First-principles data

When HfSnO₄ [Pnc2] is calculated with PBEsol, the calculated electronic band gap is 3.0 eV.
We ran HSE06 on InScO₃ [R3c] and found that its calculated electronic band gap is 4.2 eV.
We ran PBEsol on PdRu₅GeSi₅ [Pmm2] (same cell size and shape as PdNi₅GeSi₅) and found that its calculated electronic band gap is 0.0 eV.
In the lab, In0.5Ga1.5O3 (alloy) shows a band gap of 4.55 eV (PLD film). We ran PBE on ordered In₀.₅Ga₁.₅O₃ [Cm] (under biaxial strain of -3% in the (010) plane, other dimensions fixed) and found that its calculated electronic band gap is 2.0 eV.
We ran PBE on ordered Hf₀.₇₅Zr₀.₂₅O₂ [Amm2] ((001)-plane biaxial strain: +1.5%) and found that its calculated electronic band gap is 4.1 eV.
Measurements on Ba (Im-3m) find a band gap of 0 eV (bcc, a metal, no gap). We ran AM05 on body-centered cubic Ba and found that its calculated electronic band gap is 0.0 eV.
When a 2D sheet of Sb₂SeTe₂ is calculated with GLLB-SC, the calculated electronic band gap is 1.4 eV.
When HfSSe [P3m1] ([0001]–[1-100] shear strain: +1.5%) is calculated with HSE06@PBE, the calculated electronic band gap is 1.3 eV.
In the lab, Li2O (Fm-3m) shows a band gap of 8.0 eV. When α-Li₂O is calculated with PBE0, the calculated electronic band gap is 7.5 eV.
Measurements on Mg0.5Zn0.5O (alloy, P63mc) find a band gap of 4.5 eV (film). We ran HSE06 on ordered Mg₀.₅Zn₀.₅O [R3m] and found that its calculated electronic band gap is 3.2 eV.
When LaTaO₄ [P-4m2] is calculated with PBE, the calculated electronic band gap is 2.0 eV.
Measurements on SiC (R3m) find a band gap of 3.0 eV (33R). We ran HSE06 on 33R-SiC [R3m] and found that its calculated electronic band gap is 2.9 eV.
We ran r2SCAN+D3(BJ) on Ge₂SiN₄ [P2₁/m] ((001)-plane biaxial strain: +0.75%) and found that its calculated electronic band gap is 3.3 eV.
We ran PBEsol on HfWTi₂Si₄ [Pm] (+1.6% [100] uniaxial strain, lateral dimensions fixed) and found that its calculated electronic band gap is 0.0 eV.
When Mo3Fe3AlGe [Pm] (+0.8% biaxial strain in the (010) plane) is calculated with PBEsol, the calculated electronic band gap is 0.0 eV.
When YBiO₄ [I4₁/amd] is calculated with PBE, the calculated electronic band gap is 0.8 eV.
Measurements on SnO2 (P42/mnm) find a band gap of 3.6 eV (tetragonal). When rutile SnO₂ is calculated with HSE06@PBE, the calculated electronic band gap is 2.8 eV.
When CaCuOS [Pmmm] (P = 5 GPa) is calculated with PBE, the calculated electronic band gap is 0.0 eV.
We ran LDA on Ag2PNS4 [Cm] and found that its calculated electronic band gap is 0.0 eV.
When MoWS2Se2 (alloy, P63/mmc) is measured, the optical gap is 1.74 eV (nanostructure, UV-Vis absorbance). We ran LDA on MoWS₂Se₂ [P-6m2] and found that its calculated electronic band gap is 0.8 eV.
We ran HSE06 on Cd2STe [P3m1] (+0.75% biaxial strain in the (0001) plane) and found that its calculated electronic band gap is 0.7 eV.
We ran r2SCAN on Na₆Cl₅Br [Cmmm] ((010)-plane biaxial strain: -1.5%) and found that its calculated electronic band gap is 5.7 eV.
Experimentally, unstrained Ga2PAs (alloy, F-43m) has a band gap of 2.0 eV (300 K). When CuAu-ordered Ga2PAs [P-4m2] (+2% biaxial strain in the (100) plane) is calculated with GW (G0W0@PBE), the calculated electronic band gap is 1.1 eV.
In the lab, unstrained TiO2 (phase not stated) shows a band gap of 3.05 eV (above 800 K). We ran WC on TiO₂ [P4₂/nmc] (same cell size and shape as HfO₂) and found that its calculated electronic band gap is 1.7 eV.
We ran LDA on AuCl [I4₁/amd] and found that its calculated electronic band gap is 1.4 eV.
We ran PBEsol+D3(BJ) on Al₂NP [P3m1] (under biaxial strain of +2% in the (0001) plane, other dimensions fixed) and found that its calculated electronic band gap is 0.0 eV.
When HfZrMoNb2N5 [Imm2] is calculated with r2SCAN, the calculated electronic band gap is 0.0 eV.
We ran HSE06@PBE on a 2D sheet of ordered MoSe₀.₅S₁.₅ (uniaxial strain εxx = +1.2%, x ∥ shortest lattice vector) and found that its calculated electronic band gap is 2.2 eV.
When LiVSSe [Cm] is calculated with PBEsol, the calculated electronic band gap is 0.0 eV.
We ran LAK on TiAl3-type TaPd₃ and found that its calculated electronic band gap is 0.0 eV.
We ran PBE0@PBE on alumotantite (AlTaO₄) and found that its calculated electronic band gap is 5.9 eV.
We ran SCAN on a 2D sheet of ordered W₀.₅Mo₀.₅S₂ (uniaxial strain εxx = +0.75%, x ∥ shortest lattice vector) and found that its calculated electronic band gap is 1.7 eV.